First-principles data

compound & symmetry & case & theory & remark & result & observed \\
\hline
Pd9ZnBi2 & No. 123 & substitutional Cd impurity at the Pd site (site 4 of 4), 11.1% Cd substitution & LDA & - & density of states within about 0.4 eV of the Fermi energy 0.462 states/eV per atom & - \\
Np2Pd2In & No. 127 & (100) slab, film 7.5 angstroms in thickness & PBEsol & not the ground state & net spin moment 1.68 Bohr magnetons per atom & - \\
Ba8RhPtAg2 & No. 10 & neutral Rh self-interstitial, 24-atom supercell, elemental reference states & PBEsol & - & ΔEf 0.40 eV & - \\
KNa2LaI6 & No. 146 & - & optPBE-vdW & - & atomic volume 43.8 Å3/atom & - \\
Nb2Te & No. 129 & neutral H at an interstitial site, periodic cell with 24 atoms & r2SCAN+D3(BJ) & - & maximum host-atom displacement Δr_max 0.079 Å & - \\
Sc4ZrO & No. 2 & neutral Sc-site vacancy (14-fold site), periodic cell with 36 atoms & PBEsol & - & density of states within about 0.4 eV of the Fermi energy 1.146 states/eV per atom & - \\
PdTe & No. 166 & neutral Te-site vacancy, periodic cell with 28 atoms & r2SCAN+rVV10 & - & mean outward relaxation of the nearest neighbours around the defect -0.192 Å; maximum host-atom displacement Δr_max 0.760 Å & - \\
Hf3TiTa4Si4 & No. 38 & - & SG4 & - & E_f -0.70 eV/atom & - \\
CaSc2Pt3 & No. 123 & - & rev-vdW-DF2 & doubtful: it includes the strain energy of another functional's geometry & E_f -1.16 eV/atom & - \\
FePdNi & No. 107 & (100) slab, film 3.9 angstroms in thickness & PBEsol & doubtful: the result may have an error that comes from the set-up or the analysis & maximum local spin moment 2.959 μB & - \\
Ru4Rh & No. 164 & (10-11) slab, film 9.3 angstroms in thickness & r2SCAN & - & mean nearest-neighbour distance 2.581 Å; film thickness (nucleus to nucleus) 8.694 Å; minimum distance between any two atoms 2.506 Å & - \\
Co3Si & No. 139 & (100) slab, film 5.3 angstroms in thickness & r2SCAN & - & density of states within about 0.2 eV of the Fermi energy 0.701 states/eV per atom; spin polarization near the Fermi level -41.72 %; maximum local spin moment 1.869 μB & - \\
Ta2O5 & No. 65 & substitutional Sn impurity at the Ta site, 1 out of 8 & PBEsol & - & computed largest spacing between adjacent energy levels near the Fermi level 2.333 eV; computed energy separation between the highest filled and lowest empty states 0.000 eV & undoped Ta2O5 (phase not stated): band gap 3.85 eV (crystalline) \\
Hf3GeO8 & No. 121 & - & rVV10 & - & computed largest spacing between adjacent energy levels near the Fermi level 4.634 eV; computed energy separation between the highest filled and lowest empty states 4.634 eV & - \\
CoIn & P6/mmm & (10-10) surface, 10.4 Å film & r2SCAN & - & mean nearest-neighbour distance 2.531 Å; film thickness (nucleus to nucleus) 9.267 Å; minimum distance between any two atoms 2.421 Å & - \\
NbPd2Al3 & No. 123 & (101) slab, film 11.3 angstroms in thickness & PET-OMat-S (machine-learned potential) & - & surface energy γ 1.64 J/m^2 & - \\
CdZn4S5 & No. 44 & (100) slab, film 3.8 angstroms in thickness & r2SCAN+D3(BJ) & - & computed smallest direct gap 3.074 eV & CdZn4S5 (alloy, F-43m): band gap 3.25 eV (film, 190 nm, optical absorption) \\
Li2BaSiSTe3 & No. 8 & - & PBEsol & - & transverse elastic wave velocity in the polycrystal 1.768 km/s; ΘD (elastic) 193.0 K & - \\
Zr4Ag3Pd5Sn4 & P-43m & - & mBEEF & - & atomic volume 18.2 Å3/atom & - \\
MgInSiN3 & No. 9 & - & DD-r2SCANH & - & computed E_gap 3.89 eV & - \\
α-cristobalite SiO2 & - & substitutional Fe impurity at the Si site, 25% Fe substitution & SCAN+rVV10 & - & computed largest spacing between adjacent energy levels near the Fermi level 2.496 eV; computed energy separation between the highest filled and lowest empty states 0.935 eV & undoped SiO2 (α-quartz, P3121): band gap 8.9 eV \\
CaAu2GaGe & No. 129 & (100) slab, film 8.6 angstroms in thickness & PBEsol & - & E_vac − EF 3.94 eV & - \\
MgZn3O4 & No. 9 & neutral Zn-site vacancy (site 2 of 3), periodic cell with 32 atoms & HSE06 & - & computed largest spacing between adjacent energy levels near the Fermi level 1.691 eV; computed energy separation between the highest filled and lowest empty states 0.253 eV; net μ_spin per cell 2 μB; maximum local spin moment 0.472 μB & MgZn3O4 (alloy, P63mc): band gap 3.83 eV (film, optical absorption) \\
L12 TiCo3 & Pm-3m & Li substituting for Co, 1 in 24 & r2SCAN & doubtful & substitutional energy 0.96 eV & - \\
K2BeO2 & No. 14 & (010) slab, film 5.7 angstroms in thickness & HSEsol & - & computed smallest direct gap 3.087 eV & - \\
AsS2 & - & neutral S vacancy (next to 2 As) in a sheet, 30-atom cell & PBEsol & - & thickness between the outermost atoms 3.089 Å; mean outward relaxation of the nearest neighbours around the defect -0.215 Å; maximum host-atom displacement Δr_max 0.727 Å & - \\
TaNiCu & P-6m2 & (11-20) surface, 10.3 Å film & PET-OMat-S (machine-learned potential) & - & surface energy γ 2.23 J/m^2 & - \\
Sn4SSe7 & No. 8 & - & HSE03 & doubtful & electron band mass 0.33 m0 & - \\
In2Al4P5Sb & No. 156 & neutral Cu at an interstitial site, 36-atom supercell, elemental reference states & PET-OMat-S (machine-learned potential) & - & ΔEf 1.08 eV & - \\
Sr4Fe3IrSi4 & P-4m2 & neutral Si vacancy (next to 4 Fe), 24-atom cell, from the pure elements & r2SCAN & doubtful & ΔEf 1.61 eV & - \\
Ru2Rh & No. 164 & neutral Ru on the Rh site, periodic cell with 54 atoms & PBEsol & - & density of states within about 0.4 eV of the Fermi energy 0.983 states/eV per atom & - \\
YBiO2I2 & P4mm & sheet, 1 layer & MACE-MPA-0+D3(BJ) (machine-learned potential) & - & E_f -2.11 eV/atom & - \\